We ran r2SCAN+rVV10 on LaSn2Sb (P4/mmm) and found that its main component Vzz of the EFG tensor at La is 4.00 ×10²¹ V/m², its EFG asymmetry parameter η at the La site is 0.00, its La quadrupolar coupling magnitude is 19.9 MHz, its maximum lanthanum nuclear quadrupole resonance (NQR) frequency is 4.27 MHz, its main component Vzz of the EFG tensor at Sn is 15.8 ×10²¹ V/m² and its EFG asymmetry parameter η at the Sn site is 0.30.
We ran r²SCAN on Cs2RbNp3O12 (R-3m) and found that its number of 5f electrons per neptunium atom in filled states is 3.5, its occupied Np 5f band centre relative to the VBM is -2.20 eV, its number of 2p electrons per oxygen atom in filled states is 4.4 and its occupied O 2p band centre relative to the VBM is -2.34 eV.
When Ti2O6P (#12) is calculated with r2SCAN+U, the electron effective mass along c is 0.95 m0, the effective electron mass along a* is 4.8 m0 and the me* along b is 8.9 m0.
Experiment gives TiO2 (anatase, I41/amd) a hole mass of 0.8 m_e (298 K) and a hole mass of 0.8 m_e. We ran r²SCAN on TiO2 (Pbcn) and found that its hole effective mass along the b axis is 2.3 m0, its mh* (∥ a) is 3.0 m0 and its hole eff. mass (c direction) is 13 m0.
When Ir6MnTi5 (#71) is calculated with r²SCAN, the incompressibility is 234 GPa.
We ran r²SCAN on AlCrRh2 (#123) and found that its free-carrier plasma energy without interband screening is 3.30 eV, its smallest principal Drude plasma energy ħω_p is 3.23 eV, its lowest bulk plasmon energy is 17.43 eV, its solar energy absorption of an opaque layer is 43 %, its visible light transmission (VLT) through a 10 nm film is 22 % and its hyperbolic bandwidth is 0.00 eV.
When C12H12HoNaO12 (#20) is calculated with r2SCAN+rVV10, the electron effective mass along c is 1.9 m0 and the electron effective mass along a is 3.1 m0.
We ran r2SCAN with spin–orbit coupling on GaPt15Mn4 (#123) and found that its magnetocrystalline anisotropy coefficient is 0.18 MJ/m³, its magnetic anisotropy energy (MAE) is 0.085 meV per magnetic atom and its spin contribution to the magnetization is 0.72 T.
We ran r2SCAN+rVV10 on Cs2CaPaS4 (P2/m) and found that its electron effective mass along an axis tilted 3 degrees from [101] is 0.55 m0, its me* along b is 0.59 m0 and its electron effective mass along an axis tilted 6 degrees from [10−1] is 1.8 m0.
As measured, SrV2O9P2 (Pnma) has a volume of 12.43 Å³/atom (diffraction). We ran r2SCAN+U on SrV2O9P2 (#62) and found that its average volume per atom is 12.6 Å³ per atom.
When CuInHfTe2Se (Cmcm) is calculated with r2SCAN+rVV10, the main component Vzz of the EFG tensor at Te is 8.51 ×10²¹ V/m², the EFG asymmetry parameter η at the Te site is 0.25, the main component Vzz of the EFG tensor at Se is -3.65 ×10²¹ V/m² and the EFG asymmetry parameter η at the Se site is 0.74.
We ran r2SCAN+rVV10 on C10H18Cl4N4O2W (#15) and found that its average Bader charge of N is -0.86 e, its average Bader charge of H is 0.12 e, its average Bader charge of W is 2.18 e, its average Bader charge of C is 0.37 e, its average Bader charge of O is -1.14 e and its average Bader charge of Cl is -0.60 e.
When FeP3 (Im-3) is calculated with r²SCAN, the ε2^inter(0.5 eV) is 17, the ε2^inter(0.75 eV) is 21, the ε2^inter(1 eV) is 17, the ε2^inter(1.25 eV) is 7.6, the ε2^inter(1.5 eV) is 5.7 and the ε2^inter(2 eV) is 6.7.
When NpLa2Cs3Se6 (#12) is calculated with r2SCAN+rVV10, the number of 5f electrons per neptunium atom in filled states is 4.2, the occupied Np 5f band centre relative to the VBM is -0.29 eV, the number of 4p electrons per selenium atom in filled states is 4.8 and the occupied Se 4p band centre relative to the VBM is -2.30 eV.
We ran r²SCAN on Sn6Ru4Sm (#121) and found that its main component Vzz of the EFG tensor at Ru is 5.27 ×10²¹ V/m², its EFG asymmetry parameter η at the Ru site is 0.12, its Ru quadrupolar coupling magnitude is 58.6 MHz and its maximum ruthenium nuclear quadrupole resonance (NQR) frequency is 17.5 MHz.
We ran r²SCAN on InGa6Al (Amm2) and found that its calculated density is 6.11 g cm⁻³.
We ran r2SCAN+U+rVV10 on SnMn2K3Br9 (#164) and found that its E above hull is 79 meV atom⁻¹, its calculated density is 3.62 g cm⁻³ and its ΔEf with SOC is -1.401 eV per atom.
When SnRhLiO4 (#74) is calculated with r²SCAN, the average volume per atom is 11.7 Å³ per atom.
When Gd(HF)(BF4)2F (P21/m) is calculated with r²SCAN, the hole effective mass along the b axis is 2.5 m0 and the hole effective mass at 2° from [101] is 42 m0.
We ran r²SCAN on AlMgSrBa (#216) and found that its real part ε1 of the complex permittivity for 633 nm light is -4.6 and its imaginary part of the dielectric constant at a wavelength of 633 nm is 21.
We ran r2SCAN+U on NpSc2NiO8 (#12) and found that its hole effective mass along the b axis is 2.2 m0, its m* of holes at 22° from the normal to (001) is 2.3 m0 and its hole effective mass at 18° from [10−1] is 15 m0.
When Pd2Mg5Sr (#71) is calculated with r²SCAN (remark: metallic, and in good metals electrons carry most of the heat), the ratio of bulk to shear moduli (K/G) is 2.22, the longitudinal wave speed cL is 4.38 km s⁻¹, the transverse sound velocity is 2.32 km s⁻¹, the average sound velocity is 2.59 km s⁻¹, the θD is 272 K and the minimum lattice thermal conductivity is 0.62 W/m·K.
When CoTlCs2F6 (#71) is calculated with r2SCAN+U, the number of 3d electrons per cobalt atom in filled states is 6.6, the occupied Co 3d band centre relative to the VBM is -5.16 eV, the number of 2p electrons per fluorine atom in filled states is 5.7 and the occupied F 2p band centre relative to the VBM is -2.93 eV.
We ran HSE06 on ZnCrY2As2O2 (#115) and found that its theoretical single-spin-channel band gap is 2.08 eV.
We ran r²SCAN on orthorhombic perovskite MgNaH3 and found that its Mg quadrupolar coupling magnitude is 0.514 MHz and its maximum magnesium nuclear quadrupole resonance (NQR) frequency is 0.148 MHz.
When FeMoP2 (#194) is calculated with r²SCAN, the free-carrier plasma energy without interband screening is 3.18 eV, the smallest principal Drude plasma energy ħω_p is 2.03 eV, the lowest bulk plasmon energy is 22.39 eV, the solar energy absorption of an opaque layer is 51 %, the visible light transmission (VLT) through a 10 nm film is 27 % and the hyperbolic bandwidth is 0.00 eV.
We ran r²SCAN on Sc4AgInGa2 (R-3m) and found that its Bader volume averaged over Sc sites is 12.5 Å3, its Bader volume averaged over Ag sites is 26.4 Å3, its Bader volume averaged over In sites is 30.1 Å3 and its Bader volume averaged over Ga sites is 26.8 Å3.
When Cd2Pb3O8 (#12) is calculated with r²SCAN, the enthalpy of formation is -1.04 eV per atom.
When InPTe4 (#112) is calculated with r2SCAN+rVV10, the average volume per atom is 37.1 Å³ per atom.
We ran r²SCAN on Zr3Y2Si4 (#14) and found that its real part ε1 of the complex permittivity for 633 nm light is 5.3 and its imaginary part of the dielectric constant at a wavelength of 633 nm is 16.
When InLa7 (#225) is calculated with r²SCAN (remark: metallic, and in good metals electrons carry most of the heat), the ratio of bulk to shear moduli (K/G) is 1.99, the longitudinal wave speed cL is 2.70 km s⁻¹, the transverse sound velocity is 1.48 km s⁻¹, the average sound velocity is 1.65 km s⁻¹, the θD is 152 K and the minimum lattice thermal conductivity is 0.30 W/m·K.
When Zn4Sr3 (#63) is calculated with r²SCAN, the real part ε1 of the complex permittivity for 633 nm light is -8.9 and the imaginary part of the dielectric constant at a wavelength of 633 nm is 13.